Simulation summary

## Ba₄O₁₂TiZr₃ (space group P4/mmm)
DFT (r2SCAN) results
lattice parameter a: 4.165 Å
lattice parameter c: 16.57 Å
crystallographic density D_x: 6.142 g/cm³
⟨d_NN⟩: 2.224 Å

## GeIrPtSi (space group Pm), +2.4% (001) biaxial strain
DFT (PBE) results
lattice parameter a: 5.660 Å
unit cell dimension b: 3.722 Å
lattice parameter c: 6.078 Å
crystallographic density D_x: 12.66 g/cm³
⟨d_NN⟩: 2.453 Å
minimum distance from Si to its nearest neighbors: 2.408 Å

## O₄TiZr (space group Cmmm), -0.8% (100) biaxial strain
DFT (PBE) results
lattice parameter a: 6.733 Å
unit cell dimension b: 6.725 Å
lattice parameter c: 3.108 Å
crystallographic density D_x: 4.793 g/cm³
⟨d_NN⟩: 2.002 Å
minimum distance from Ti to its nearest neighbors: 1.980 Å
expt.: unstrained O4TiZr (orthorhombic, Pbcn): density = 5.06 g/cm³

## Ba₂O₆SnTi (space group P4/mmm), +1% (110) biaxial strain
DFT (r2SCAN) results
lattice parameter a: 5.754 Å
lattice parameter c: 4.119 Å
crystallographic density D_x: 6.542 g/cm³
⟨d_NN⟩: 2.183 Å
minimum distance from Ti to its nearest neighbors: 1.965 Å
longest Ti bond length in the first coordination shell: 2.060 Å

## In3GaAlSb5 (space group Cm), -1.5% biaxial strain in the (100) plane
DFT (PBE) results
lattice parameter a: 15.18 Å
unit cell dimension b: 4.513 Å
lattice parameter c: 11.02 Å
crystallographic density D_x: 5.260 g/cm³
⟨d_NN⟩: 2.730 Å
minimum distance from Ga to its nearest neighbors: 2.668 Å

## KLiNb₂O₆ (space group R3), -1% (0001) biaxial strain
DFT (PBE) results
lattice parameter a: 5.303 Å
lattice parameter c: 18.94 Å
crystallographic density D_x: 3.540 g/cm³
⟨d_NN⟩: 1.984 Å
minimum distance from K to its nearest neighbors: 2.709 Å
longest K bond length in the first coordination shell: 2.854 Å

## O₅SnW (space group Pmc2₁), +3% (100) biaxial strain
DFT (PBEsol) results
lattice parameter a: 3.553 Å
unit cell dimension b: 5.342 Å
lattice parameter c: 12.93 Å
crystallographic density D_x: 5.178 g/cm³
⟨d_NN⟩: 1.862 Å
longest O bond length in the first coordination shell: 2.051 Å

## AlGaInP₃ (space group Cm), uniaxial strain ε = -4.5% along [010]
DFT (PBE) results
lattice parameter a: 13.31 Å
unit cell dimension b: 3.811 Å
lattice parameter c: 5.772 Å
crystallographic density D_x: 3.832 g/cm³
⟨d_NN⟩: 2.395 Å
minimum distance from P to its nearest neighbors: 2.365 Å

## In₄SSe₃ (space group P3m1), P3m1 ordering, 17% unlike pairs
PBE+D3(BJ) results
lattice parameter a: 3.987 Å
lattice parameter c: 16.42 Å
crystallographic density D_x: 5.350 g/cm³
⟨d_NN⟩: 2.624 Å

## CGe₂Pb (space group R3m)
DFT (PBEsol) results
lattice parameter a: 3.868 Å
lattice parameter c: 19.11 Å
crystallographic density D_x: 7.332 g/cm³
⟨d_NN⟩: 2.179 Å
minimum distance from C to its nearest neighbors: 1.971 Å
longest C bond length in the first coordination shell: 1.971 Å

## CdS₂Zn (space group R3m)
DFT (PBE) results
lattice parameter a: 4.010 Å
lattice parameter c: 19.86 Å
crystallographic density D_x: 4.356 g/cm³
⟨d_NN⟩: 2.409 Å
shortest Cd–X distance (X any atom): 2.523 Å

## Al₃CrO₆ (space group R3)
PBE+U results
lattice parameter a: 4.881 Å
lattice parameter c: 13.28 Å

## AlGaN₂ (space group I4₁/amd), at 9 GPa
DFT (PBE) results
lattice parameter a: 4.122 Å
lattice parameter c: 8.270 Å
crystallographic density D_x: 5.896 g/cm³
⟨d_NN⟩: 2.025 Å
average distance from the Ga site to its 6 nearest neighbors: 2.082 Å

## HfO₈Ti₃ (space group Cmmm), -1.5% (100) biaxial strain
DFT (r2SCAN) results
lattice parameter a: 6.598 Å
unit cell dimension b: 6.503 Å
lattice parameter c: 5.970 Å
crystallographic density D_x: 5.835 g/cm³
⟨d_NN⟩: 1.950 Å
minimum distance from Ti to its nearest neighbors: 1.941 Å

## Mo₂N₆Nb₃Zr (space group P3m1), -1.2% (0001) biaxial strain
DFT (PBE) results
lattice parameter a: 2.901 Å
lattice parameter c: 17.55 Å
crystallographic density D_x: 8.383 g/cm³
⟨d_NN⟩: 2.203 Å
minimum distance from Nb to its nearest neighbors: 2.192 Å
longest Nb bond length in the first coordination shell: 2.245 Å

## In₂PSb (space group R3̄m)
DFT (PBEsol) results
lattice parameter a: 3.937 Å
lattice parameter c: 21.26 Å
crystallographic density D_x: 6.672 g/cm³
⟨d_NN⟩: 2.809 Å

## Al₂HfO₆Sr (space group P4/mmm), at 15 GPa
DFT (PBEsol) results
lattice parameter a: 3.598 Å
lattice parameter c: 7.201 Å
crystallographic density D_x: 7.412 g/cm³
⟨d_NN⟩: 1.936 Å
minimum distance from Hf to its nearest neighbors: 2.392 Å
longest Hf bond length in the first coordination shell: 2.544 Å

## rutile NbO₂
DFT (PBE) results
lattice parameter a: 4.964 Å
lattice parameter c: 2.917 Å
crystallographic density D_x: 5.770 g/cm³
⟨d_NN⟩: 2.031 Å
expt.: a = 4.84, c = 2.99 Å (rutile type, powder), density = 5.9 g/cm³ (rutile type)

## GaInO₃ (space group P6₃/mmc)
DFT (PBE) results
lattice parameter a: 3.367 Å
lattice parameter c: 12.21 Å
crystallographic density D_x: 6.443 g/cm³
⟨d_NN⟩: 2.016 Å
expt.: a = 3.31, c = 12.039 Å (database record of J. Inorg. Nucl. Chem. 30)

## MoP₄TaW₂ (space group Cm)
DFT (PBEsol) results
lattice parameter a: 14.04 Å
unit cell dimension b: 3.221 Å
lattice parameter c: 5.603 Å
crystallographic density D_x: 10.98 g/cm³
⟨d_NN⟩: 2.447 Å
β (conventional cell): 113.5 deg

## GeSb₂Te₇Y₂ (space group P3m1), +1.5% (0001) biaxial strain
rev-vdW-DF2 results
lattice parameter a: 4.362 Å
lattice parameter c: 23.72 Å
crystallographic density D_x: 5.892 g/cm³
⟨d_NN⟩: 3.023 Å
minimum distance from Y to its nearest neighbors: 3.013 Å
longest Y bond length in the first coordination shell: 3.163 Å

## Mo₂SSe₃ (space group P3m1)
rev-vdW-DF2 results
lattice parameter a: 3.268 Å
lattice parameter c: 12.85 Å
crystallographic density D_x: 6.443 g/cm³
⟨d_NN⟩: 2.498 Å
minimum distance from Mo to its nearest neighbors: 2.424 Å
longest Mo bond length in the first coordination shell: 2.541 Å

## HfTiW2Mo2 (space group Imm2), -2% biaxial strain in the (001) plane
DFT (PBEsol) results
lattice parameter a: 5.123 Å
unit cell dimension b: 5.191 Å
lattice parameter c: 7.611 Å
crystallographic density D_x: 12.89 g/cm³
⟨d_NN⟩: 2.724 Å
minimum distance from W to its nearest neighbors: 2.590 Å

## MnP-type PtSi, at 1.5 GPa
DFT (PBEsol) results
lattice parameter a: 5.570 Å
unit cell dimension b: 3.598 Å
lattice parameter c: 5.900 Å
crystallographic density D_x: 12.54 g/cm³
⟨d_NN⟩: 2.420 Å
average distance from the Pt site to its 10 nearest neighbors: 2.659 Å
expt.: PtSi (MnP type, Pnma) at ambient pressure: density = 12.394 g/cm³ (X-ray density); PtSi (Pnma): a = 5.577, b = 3.587, c = 5.916 Å (diffraction, on the paper's own axes)